[vdW-DF] GaIn2As3(100) surface (#119), 8.4 Å thick film: calculated Eg (direct) = 0.987 eV
[B3LYP] zircon-type calcium chromate: calculated Eg (direct) = 3.938 eV
[PBE0@PBE] CdSb-type zinc monoantimonide(010) surface, 3.8 Å thick film: calculated Eg (direct) = 2.519 eV
[GGA-PBE] BiNbLi2O6(11-20) surface (#148), 10.4 Å thick film: calculated Eg (direct) = 0.994 eV
[HSEsol] ordered Hf0.5Ti0.5O2 (#31): calculated Eg (direct) = 5.055 eV
[optB88-vdW] ZrTiO4 (Pmn21), (100) surface, 7.8 Å film: calculated Eg (direct) = 3.882 eV; vs lab value: bulk ZrTiO4 (alloy, Pbcn): band gap 3.65 eV (diffuse reflectance at room temperature)
[PBE+D3(BJ)] InS (P63/mmc), sheet, 4 layers: calculated Eg (direct) = 1.062 eV; vs lab value: bulk InS (β, orthorhombic): smallest direct gap 2.58 eV
[optB86b-vdW] monoclinic indium tantalate: calculated Eg (direct) = 3.873 eV
[LDA] NaNbO3 (R3c), (11-20) surface, 8.1 Å film: calculated Eg (direct) = 2.909 eV; vs lab value: bulk NaNbO3 (Pbcm): smallest direct gap 4.45 eV (295 K, spectroscopic ellipsometry)
[GGA-PBEsol] α-cadmium sulfate: calculated Eg (direct) = 3.119 eV
[r²SCAN] zinc blende gallium arsenide(110) surface, 4.1 Å thick film: calculated Eg (direct) = 2.081 eV; vs lab value: bulk GaAs (sphalerite, F-43m): band gap 1.42 eV (298 K)
[HSE] Bi2SSe2 (#166): calculated Eg (direct) = 0.568 eV
[PBE+D3] WZ indium phosphide: calculated Eg (direct) = 0.612 eV; vs lab value: InP (P63mc): band gap 1.42 eV (nanostructure, 300 K, photoluminescence)
[LDA] In3Al2As5 (R3m), (11-20) surface, 8.4 Å film: calculated Eg (direct) = 1.091 eV
[HSE06@PBE] GeSi2 (#12): calculated Eg (direct) = 0.933 eV
[GLLB-SC] TlBaSiH(11-20) surface (#156), 4.5 Å thick film: calculated Eg (direct) = 1.014 eV
[LDA] CaF2 (calcium fluoride) (#225), (311) face, 9.7 Å thick film: calculated Eg (direct) = 6.032 eV; vs lab value: bulk CaF2 (fluorite, Fm-3m): smallest direct gap 11.7 eV (single crystal, Γ15-Γ1 interband transition, above exciton peak, reflection spectra)
[GGA-PBE] ordered Cd0.5Zn0.5Te (#156): calculated Eg (direct) = 0.662 eV
[HSE06@PBE] GaIn2Se3 (#8), isolated sheet, 2 monolayers: calculated Eg (direct) = 1.796 eV
[HSEsol] periclase (magnesium oxide): calculated Eg (direct) = 6.421 eV; vs lab value: band gap 7.8 eV (rock-salt, approximate)
[PBE0@PBE] LiNbO3-type lithium tantalate(11-20) surface, 7.7 Å thick film: calculated Eg (direct) = 5.680 eV; vs lab value: bulk LiTaO3 (R3c): smallest direct gap 4.9 eV (298 K)
[HSEsol] AlIn2P2As (#156): calculated Eg (direct) = 1.189 eV
[HSE06@PBE] GaP (gallium phosphide), (11-20) slab, around 8 angstroms thick, outermost phosphorus swapped out for arsenic: calculated Eg (direct) = 2.509 eV
[r²SCAN] wurtzite beryllium oxide(10-10) surface, 18.7 Å thick film: calculated Eg (direct) = 6.575 eV; vs lab value: bulk BeO (P63mc): band gap 10.6 eV